DFT results

At the DFT-LDA level, Heusler MnCo2Ge shows a Debye temperature from elastic constants of 503.6 K.
At the DFT (PBEsol) level, monoclinic B4 Co1 Fe3 (No. 6) ((010)-plane biaxial strain: -3.6%, cell clamped out of plane) shows a magnetic moment of 0.38 μB/atom.
According to PET-OMat-S (machine-learned potential), monoclinic Cd3 Ni3 S4 (No. 6) has a V/N of 20.3 Å³ per atom.
According to DFT (PBEsol), tetragonal Bi2 Ca1 Mn1 (No. 119) (ε_[100] = +3%, uniaxial) has a V/N of 26.3 Å³ per atom. When unstrained Bi2 Ca1 Mn1 (P4/nmm) is measured, the volume is 28.05 Å³/atom (diffraction).
At the DFT (PBE) level, monoclinic Si4 Ti3 W1 (No. 6) (P = 5 GPa) shows a lattice parameter a of 4.920 angstrom, a cell length b of 3.656 angstrom, a lattice parameter c of 6.334 angstrom, a calculated density of 6.412 g/cm³, an average nearest-neighbor distance ⟨d_NN⟩ of 2.454 angstrom and a shortest Ti nearest-neighbour distance of 2.511 angstrom.
According to r2SCAN+rVV10, EuFe2PAs (I4mm) (-2.4% uniaxial strain along [100], other dimensions held) has a maximum spin magnetic moment on a single atom of 6.435 μB.
At the DFT (PBEsol) level, orthorhombic Pt1 Si1 (No. 59) (using the NiSi cell parameters) shows an average nearest-neighbor distance ⟨d_NN⟩ of 2.269 angstrom and a ⟨d_NN⟩ (Pt site, 10-fold coordination) of 2.493 angstrom.
At the HSE06@PBE level, wurtzite ZnTe (P63mc) shows a theoretical bandgap of 2.26 eV. As measured, ZnTe (P63mc) has a band gap of 2.3 eV (nanostructure, micro-photoluminescence of single nanowires at room temperature).
At the DFT (r2SCAN) level, monoclinic Cd1 Mg6 O8 Zn1 (No. 10) (biaxial ε_∥ = +0.5%, (010) plane) shows a lattice parameter a of 5.266 angstrom, a cell length b of 3.010 angstrom, a lattice parameter c of 10.14 angstrom, a calculated density of 4.735 g/cm³, an average nearest-neighbor distance ⟨d_NN⟩ of 2.111 angstrom and a shortest Cd nearest-neighbour distance of 2.276 angstrom.
At the DFT (PBE) level, trigonal Au1 Pd1 Sn2 (No. 162) (remark: doubtful) shows a N(E) within ~0.4 eV of E_F of 0.359 states/eV per atom.
According to DFT (PBEsol), hexagonal delafossite ScCuO2 (biaxial ε_∥ = -2.4%, (10-10) plane) (remark: without LO-TO splitting) has a highest phonon wavenumber at q = 0 (without LO–TO splitting) of 792 1/cm.
At the HSE06@PBE level, monoclinic Li2 Nb1 O6 Ta1 (No. 5) (ε_[001] = +0.5%, uniaxial) shows a theoretical minimum direct energy gap of 5.849 eV.
According to PET-OMAD-S (machine-learned potential), rhombohedral Hf2 N5 Nb2 Zr1 (No. 160) has an incompressibility of 263 GPa.
According to DFT (PBE), ScInN2 (R-3m) (-2% biaxial strain in the (0001) plane) has a theoretical minimum direct energy gap of 2.312 eV.
At the PET-OMat-S (machine-learned potential) level, TiLi2Al (Fm-3m) shows a V/N of 14.9 Å³ per atom.
At the LDA (VWN) level, rhombohedral C1 N1 Ti1 W1 (No. 160) shows a N(E) within ~0.2 eV of E_F of 0.343 states/eV per atom and an average electron speed at the Fermi level of 6.051 10⁵ m/s.